DFT results

[CHGNet 0.3.0 (machine-learned potential)] α-cristobalite silica: volume = 15.5 Å³ per atom [expt.: volume 14.40 Å³/atom (338 K, diffraction)]